Computed values

1. hexagonal Ge$_3$Si [P$\bar{6}$m2], [0001] axis strained uniaxially by +1%: DFT-HSE06 computed smallest direct gap 0.984 eV
2. rocksalt RbH [Fm$\bar{3}$m]: GW (G0W0@PBE) computed smallest direct gap 5.117 eV [observed: band gap = 4.91 eV (powder, optical transmission)]
3. orthorhombic In$_2$GaSb$_3$ [Imm2], [100] axis strained uniaxially by +3.6%: AM05 (remark: doubtful: the gap is so narrow that the bands may be crossed or inverted) computed smallest direct gap 0.070 eV
4. monoclinic Y$_2$In$_3$BN$_6$ [Cm]: HSE03 computed smallest direct gap 1.572 eV
5. trigonal InGaN$_2$ [P3m1], [1$\bar{1}$00] axis strained uniaxially by -1.5%: DFT-PBEsol computed smallest direct gap 0.252 eV [observed: In0.5Ga0.5N (alloy, wurtzite, P63mc): band gap = 1.75 eV (film, 295 K, optical absorption)]
6. SnSb2Te4, sheet, -1.2% biaxial strain in its plane: DFT-PBEsol computed smallest direct gap 0.822 eV
7. InLiMoO4 [Cm]: HSE06@PBE computed smallest direct gap 3.483 eV
8. tetragonal RbAgS [P4/nmm], same cell size and shape as RbNaS: DFT-PBEsol computed smallest direct gap 0.618 eV
9. hexagonal Na$_3$Bi [P6$_3$/mmc], same cell size and shape as Na$_3$Sb: DFT-r2SCAN computed smallest direct gap 0.407 eV [observed: Na3Bi (bilayer (two triple layers), (001) oriented, P63/mmc): band gap = 0.41 eV (few layers, film, 2 layers, 5 K, scanning tunnelling spectroscopy)]
10. SnGeO4 [F-43m]: GW (G0W0@PBE) computed smallest direct gap 4.387 eV
11. rhombohedral InGaO$_3$ [R32]: HSEsol computed smallest direct gap 3.431 eV [observed: InGaO3 (β-Ga2O3 type, C2/m): band gap = 3.3 eV (approximate)]
12. In2GeSiO7 [Cm], +1.5% biaxial strain in the (100) plane: GW (G0W0@PBE) computed smallest direct gap 3.831 eV
13. monoclinic Ta$_3$SbO$_{10}$ [Pm], uniaxially strained by +2.25% along [010], zero transverse strain: HSE06@PBE computed smallest direct gap 2.706 eV
14. ZB InP: PBE0@PBE computed smallest direct gap 2.016 eV [observed: band gap = 1.35 eV (300 K)]
15. trigonal SnO$_2$ [P3$_1$21]: PBE0 computed smallest direct gap 4.179 eV [observed: SnO2 (P42/mnm): band gap = 3.5 eV (approximate)]
16. zincblende CdS, -3% equibiaxial strain in (111): HSE06@PBE computed smallest direct gap 1.860 eV [observed: unstrained CdS (sphalerite, F-43m): band gap = 2.4 eV]
17. monoclinic Ga$_3$As$_2$Sb [Cm]: DFT (LDA) (remark: doubtful: the gap is so narrow that the bands may be crossed or inverted) computed smallest direct gap 0.085 eV
18. orthorhombic TaVO$_5$ [Pmc2$_1$]: DFT-PBEsol (remark: doubtful: it relaxed to a cell whose proportions differ from the given one's by over 8%) computed smallest direct gap 1.783 eV
19. orthorhombic BaTeSe [Fmmm]: vdW-DF computed smallest direct gap 1.091 eV
20. trigonal In$_3$GaN$_4$ [P3m1]: DFT-HSE06 computed smallest direct gap 0.831 eV
21. orthorhombic Zr$_3$SnO$_8$ [Immm]: DFT-HSE06 computed smallest direct gap 4.238 eV
22. rocksalt CaS, -1.5% equibiaxial strain in (001): DFT-PBE computed smallest direct gap 3.091 eV [observed: unstrained CaS (NaCl type, Fm-3m): smallest direct gap = 5.34 eV (single crystal, 2 K, direct gap at X point)]
23. monoclinic HfGeSiO$_6$ [P2]: HSE06@PBE computed smallest direct gap 6.402 eV
24. trigonal PbGe$_2$Se$_3$ [P$\bar{3}$m1]: DFT-PBE (remark: doubtful: the gap is so narrow that the bands may be crossed or inverted) computed smallest direct gap 0.062 eV